DFT results

formula; space group; system; measured; theory; remark; highest-frequency Γ mode without LO–TO splitting [cm⁻¹]
CLi2Se3; C2/m; -; -; SevenNet-0 (machine-learned potential); without LO-TO splitting; 704
half-Heusler BiPtY; -; +2% [111] uniaxial strain; -; DFT-PBE; without LO-TO splitting; 153
rock-salt ScN; Fm-3m; +0.8% biaxial strain in the (001) plane; ScN (Fm-3m): highest zone-centre phonon 340.7 cm⁻¹ (film, spectroscopic ellipsometry); PET-MAD-S 1.6 (machine-learned potential); without LO-TO splitting; 378
ordered Hf0.5Ti0.5O2; I-4m2; -0.8% equibiaxial strain in (001); -; DFT-PBE; without LO-TO splitting; 679
HfO2; P42/nmc; -; HfO2 (P21/c): highest zone-centre phonon 773 cm⁻¹ (Raman scattering); DFT (r2SCAN); without LO-TO splitting; 676
PdCo3; Pm-3m; -; -; PET-OMat-S (machine-learned potential); without LO-TO splitting; 236
YbMg2Sb2; P-3m1; +1.5% biaxial strain in the (0001) plane, other dimensions held; -; PET-OMat-S (machine-learned potential); "doubtful: it relaxed to a cell whose proportions differ from the given one's by over 8%; without LO-TO splitting"; 209
YLuO3; P3m1; on the lattice of LaLuO3; -; DFT-PBEsol; without LO-TO splitting; 477
Ga4Ni3Pt; Cmmm; -; -; SevenNet-0 (machine-learned potential); "doubtful: it relaxed to a cell whose proportions differ from the given one's by over 8%; without LO-TO splitting"; 231
GaN2Y; P4/mmm; -; -; PET-OMat-S (machine-learned potential); without LO-TO splitting; 530
BiGe2Nb2Sb; P4mm; -; -; PET-MAD-S 1.6 (machine-learned potential); without LO-TO splitting; 233
C5Hf2Si3; P3m1; -; -; PET-OMAD-S+D3(BJ) (machine-learned potential); without LO-TO splitting; 894
ordered In0.5Ga0.5Se0.5Te0.5; P-6m2; -; -; PBE+D3; without LO-TO splitting; 300
GeO12Si2Sn3; P2; -; -; DFT-PBE; without LO-TO splitting; 979
ordered Zr2In0.5Al0.5N; P-6m2; -; -; PET-OMAD-S (machine-learned potential); without LO-TO splitting; 532
RuW; P-6m2; -; -; SevenNet-0 (machine-learned potential); without LO-TO splitting; 174
Cu2O; Pn-3m; -; highest zone-centre phonon 605 cm⁻¹ (cuprite, single crystal, infrared reflectance with Kramers-Kronig transformation); revPBE+D3(BJ); without LO-TO splitting; 662
CuInO; Cmme; -; -; MACE-MPA-0 (machine-learned potential); without LO-TO splitting; 612
BCT-OZn; -; -; OZn (P63mc): highest zone-centre phonon 551.7 cm⁻¹ (single crystal, 10 K, inelastic neutron scattering); DFT-PBE; without LO-TO splitting; 550
AgAl; R-3m; lattice parameters set to AlCu values; -; DFT-PBE; without LO-TO splitting; 379
Y2Mn2N3Cl3; P-6m2; -; -; PET-OMat-S (machine-learned potential); without LO-TO splitting; 568
LuScAl2O6; P21/c; -; -; SevenNet-0+D3(BJ) (machine-learned potential); without LO-TO splitting; 803
NaS2Sb; R-3m; -; -; MACE-MPA-0 (machine-learned potential); without LO-TO splitting; 235
SrAg2Si2; I4/mmm; +3% biaxial strain in the (001) plane; -; PET-MAD-S 1.6 (machine-learned potential); without LO-TO splitting; 405
Mg2O6SnTi; R3; -; -; DFT-PBE; without LO-TO splitting; 654
ordered Ge0.1Si0.9; I-4; -; -; GFN1-xTB (tight binding); without LO-TO splitting; 441
Ge3Si2Sn; I-4m2; +1% equibiaxial strain in (001); -; DFT-PBE; without LO-TO splitting; 366
AlCl4Cu; P-42c; -0.5% [001] uniaxial strain; -; DFT-PBEsol; without LO-TO splitting; 499
LaLuO2S; P3m1; +1.5% equibiaxial strain in (0001); -; DFT-PBE; without LO-TO splitting; 678
AgNa3O2; R-3m; -; -; DFT-PBEsol; without LO-TO splitting; 510
GeC; P3m1; -3% biaxial strain in the (0001) plane; -; MACE-MPA-0 (machine-learned potential); without LO-TO splitting; 715
C40 CrSi2; -; -; highest zone-centre phonon 456 cm⁻¹ (single crystal, 295 K, circularly polarised Raman); DFT (LDA); without LO-TO splitting; 489